Zr3Ta5N6 (C2/m)
functional: DFT-PBEsol
calculated energy gap: 0.0 eV

Ti6CoCu (I4/mmm)
functional: DFT-HSE06
average volume per atom: 15 Å³ per atom

CrB-type VB
functional: DFT-r2SCAN
average volume per atom: 9 Å³ per atom
experiment: volume = 9.16 Å³/atom (295 K, diffraction)

C10H16N2S2 (P-1), at 1 GPa
functional: r2SCAN+D3(BJ)
remark: doubtful
conduction-band effective mass: 2.25 m0

NpNi2Ge2 (P4/mmm), +0.5% uniaxial strain along [001]
functional: DFT-PBEsol
density of states N(E) averaged over approximately E_F ± 0.4 eV: 1.799 states/eV per atom
maximum spin magnetic moment on a single atom: 3.558 μB

Co2InGe (Fm-3m)
functional: rSCAN
remark: doubtful: it includes the strain energy of another functional's geometry
ΔE_f: 0.2 eV per atom

Sn2MnSe3S3 (Cm), +0.5% biaxial strain in the (001) plane
functional: DFT (LDA)
maximum spin magnetic moment on a single atom: 2.981 μB

ordered Sc3Te0.5Se0.5 (Amm2), +3% biaxial strain in the (001) plane
functional: DFT-HSE06
remark: doubtful: the average over energy may be far from the value at the Fermi level itself, and can even change the other way
density of states N(E) averaged over approximately E_F ± 0.2 eV: 0.874 states/eV per atom

BaCu3O4 (Cmmm)
functional: DFT-r2SCAN
remark: doubtful
net magnetization: 0.0 μB per atom

Y6Cu4AgAu (I4/mmm)
functional: rev-vdW-DF2
calculated energy gap: 0.0 eV

Ta8CoPd3 (P4/mmm)
functional: PBEsol+DMFT
maximum long-time d-shell magnetic moment in the paramagnetic phase: 0.297 μB
largest instantaneous d-shell moment m_inst: 1.448 μB
quasiparticle mass enhancement: 1.065

Co3Pd5 (P4/mmm)
functional: DFT (LDA)
second-order elastic constant C13: 189.7 GPa
second-order elastic constant C33: 313.3 GPa
second-order elastic constant C44: 129.3 GPa
maximum spin magnetic moment on a single atom: 1.928 μB
magnetocrystalline anisotropy energy (MAE, easy axis positive): -0.058 meV per atom
magnetocrystalline anisotropy energy per unit volume (positive values favor an easy axis): -0.723 MJ/m³